compound & symmetry & system & functional & remark & result & expt. \\
\hline
tetragonal MnRu4Pb3 & I4/mmm, #139 & - & AM05 & - & computed E_gap 0.00 eV & - \\
open-framework Si (Si24) & Cmcm & - & B3PW91 & - & computed direct gap E_g,dir 1.595 eV & smallest direct gap 1.51 eV (single crystal, optical absorption) \\
tetragonal HfZrAg & P4/nmm, #129 & - & DFT (PBEsol) & without LO-TO splitting & highest phonon wavenumber at q = 0 (without LO–TO splitting) 197 cm^-1 & - \\
rhombohedral Ti2SbBi & R-3m, #166 & - & optB88-vdW & doubtful: it includes the strain energy of another functional's geometry & enthalpy of formation -0.18 eV per atom & - \\
BaSrCo4P8 & P4/mmm & +3% biaxial strain in the (001) plane & DFT (r2SCAN) & - & R(589 nm) 45.92 %; n at 589 nm 3.010; imaginary refractive index (589 nm) 2.487; n at 193 nm 1.997; imaginary refractive index (193 nm) 1.705 & - \\
orthorhombic MoSnTe4 & Cmc21, #36 & on the lattice of ZrSnTe4 & hybrid DFT (HSE06) & - & largest atomic spin magnetic moment 1.455 Bohr magnetons & - \\
CoNiZrSi2 & F222 & - & PET-OMat-S (machine-learned potential) & - & Hill-averaged shear modulus G_H 73.63 GPa; polycrystalline Young's modulus (Hill) 192.5 GPa; Voigt-Reuss-Hill Poisson ratio ν_VRH 0.307; longitudinal wave velocity of the polycrystalline aggregate 6.404 km s⁻¹; isotropic aggregate V_S 3.379 km s⁻¹; Debye temperature Θ_D from the average sound velocity 470.6 K & - \\
orthorhombic Mn2Pd3Au3 & Pmmm, #47 & - & MACE-MPA-0 (machine-learned potential) & - & Hill-averaged shear modulus G_H 52.31 GPa; polycrystalline Young's modulus (Hill) 139.9 GPa; Voigt-Reuss-Hill Poisson ratio ν_VRH 0.337; longitudinal wave velocity of the polycrystalline aggregate 4.036 km s⁻¹; isotropic aggregate V_S 2.001 km s⁻¹; Debye temperature Θ_D from the average sound velocity 264.2 K & - \\
D022 VPt3 & I4/mmm, #139 & - & DFT (PBEsol) & - & orbital moment of the most magnetic element 0.047 Bohr magnetons & - \\
monoclinic Hf2MnSe3S3 & Cm, #8 & on the lattice of Ti2MnSe3S3 & rVV10 & - & average nearest-neighbour interatomic distance 2.478 angstrom; ⟨d⟩ from the Hf site to its 6 NNs 2.571 angstrom & - \\
tetragonal PdSn3Bi3 & I4mm, #107 & - & DFT (r2SCAN) & - & atomic volume 26.8 A^3/atom & - \\
trigonal SrMg2P2O8 & P-3, #147 & - & MACE-MPA-0 (machine-learned potential) & - & Hill-averaged shear modulus G_H 28.01 GPa; polycrystalline Young's modulus (Hill) 74.31 GPa; elastic stiffness constant C11 115.0 GPa; elastic stiffness constant C12 52.01 GPa; elastic stiffness constant C13 49.78 GPa; elastic stiffness constant C33 109.4 GPa & - \\
monoclinic C24H16 & P21, #4 & at 8 GPa & r²SCAN+D3(BJ) & doubtful: the cell isn't fully relaxed & lowest optical phonon frequency at Γ (imaginary shown as negative) 47.33 cm^-1 & - \\
hexagonal Zr2CoAs2 & P63/mmc, #194 & - & hybrid DFT (HSE06) & - & enthalpy of formation -1.09 eV per atom & - \\
HfCoSi & Pnma & +1% biaxial strain in the (010) plane & MACE-MPA-0 (machine-learned potential) & - & E_strain 2.187 meV per atom; ⟨σ_∥⟩ (tension positive) 2.370 GPa & - \\
monoclinic InGaAl4Sb2As4 & C2/m, #12 & - & DFT (PBEsol) & - & density of states within about 0.4 eV of the Fermi energy 0.426 states/eV per atom & - \\
Bi3GaS3Te3 & Pm & - & GW (G0W0 from r²SCAN) & - & computed E_gap 1.09 eV & - \\
orthorhombic CrTi2HfN4 & Cmmm, #65 & +1% uniaxial strain along [010] & r²SCAN+rVV10 & - & magnetization M 0.22 μB/atom & - \\
monoclinic Sc2AlNbO7 & Cm, #8 & - & HSE06+BSE & - & electron–hole binding energy of the lowest direct excitonic state 1.464 eV; E_opt (first bright exciton) 4.447 eV; threshold energy for strong absorption (10 per micrometer) 4.894 eV; R(589 nm) 10.88 %; n at 589 nm 1.985 & - \\
RhNi4 & I4/mmm & - & rVV10 & doubtful: the k-mesh, or the interpolation on it, may be too coarse & E_MCA (positive: easy axis, negative: easy plane) 0.050 meV per atom; K_MCA (> 0 for an easy axis) 0.680 MJ/m³ & - \\
monoclinic RbAlP & C2/m, #12 & +1.6% uniaxial strain along [010], other dimensions held & GLLB-SC & - & hole conductivity effective mass (directional harmonic mean) 0.572 mₑ & - \\
trigonal LaAlGeN2O2 & P3m1, #156 & - & DFT (r2SCAN) & - & enthalpy of formation -1.31 eV per atom & - \\
monoclinic NiSe2 (nickel diselenide) & C2/m, #12 & - & BLYP & - & density of states within about 0.2 eV of the Fermi energy 0.548 states/eV per atom & - \\
tetragonal SrGeTe2 & P4/mmm, #123 & on the lattice of CaGeTe2 & hybrid DFT (HSE06) & - & computed E_gap 1.15 eV & - \\